Calculated properties

Cr3Sr8N8 (C2/m, no. 12) / HSE06 / theoretical electronic band gap: 0.47 eV
Al3Pd2Sc3Si (P-62m, no. 189) / r2SCAN / principal component of the electric field gradient at the silicon site: 0.73 ×10²¹ V/m² / asymmetry parameter η of the Si EFG tensor: 0.00
Tl2SrSnO6 (R3) / r2SCAN / theoretical direct band gap: 0.81 eV / theoretical electronic band gap E_g with SOC included: 0.76 eV
NpScLi2F8 (C2, no. 5) / r2SCAN / effective mass of electrons: 14.00 mₑ
CsBi3S5 (Pnma) / r²SCAN+rVV10 shifted to the HSE06 gap / theoretical excess of the optical onset over the energy gap: 0.21 eV / direct optical absorption onset E_onset at 10 μm⁻¹: 2.58 eV / α_dir(589 nm): 0.25 per μm / ideal solar cell efficiency η (thickness L = 0.5 μm, direct absorption): 16.6 %
Cs2NaMnF6 (C2/m) / r²SCAN+U / net magnetic moment μ: 0.40 μB/atom
U3ScO10 (P-1, no. 2) / r²SCAN+U / Pugh ratio (K/G): 2.24 / longitudinal wave speed c_L: 5.30 km/s / transverse sound velocity: 2.81 km/s / mean acoustic wave velocity: 3.14 km/s / Debye temperature θ_D: 379 K / minimum lattice thermal conductivity κ_min: 1.0 W/m·K
GaPdMgY (F-43m, no. 216) / r2SCAN / ⟨q_Bader⟩(Y): 1.58 e / ⟨q_Bader⟩(Mg): 1.54 e / ⟨q_Bader⟩(Pd): -1.76 e / ⟨q_Bader⟩(Ga): -1.37 e
InCu2Tm2 (P4/mbm, no. 127) / r2SCAN (remark: metallic, and in good metals electrons carry most of the heat) / electronic heat conductivity λ_e at 300 K by the Wiedemann–Franz–Lorenz law: 19 W/m·K / Pugh ratio (K/G): 2.12 / longitudinal wave speed c_L: 3.76 km/s / transverse sound velocity: 2.02 km/s / mean acoustic wave velocity: 2.26 km/s / Debye temperature θ_D: 248 K / minimum lattice thermal conductivity κ_min: 0.59 W/m·K
PtPdSrGe2 (P4/nmm, no. 129) / r2SCAN / modulus of the palladium nuclear quadrupole coupling e²Qq/h: 96.9 MHz / highest zero-field quadrupole resonance frequency of the Pd nuclei: 29.1 MHz
C10H7ClN4 (P-1) / r²SCAN+rVV10 / V/N: 10.5 Å^3/atom; vs measured: volume = 10.65 Å³/atom (293 K, diffraction)
GaIrEr (Pnma, no. 62) / r2SCAN / real relative permittivity (n² − k²) at 633 nm: -0.25 / Im(ε) at 633 nm: 18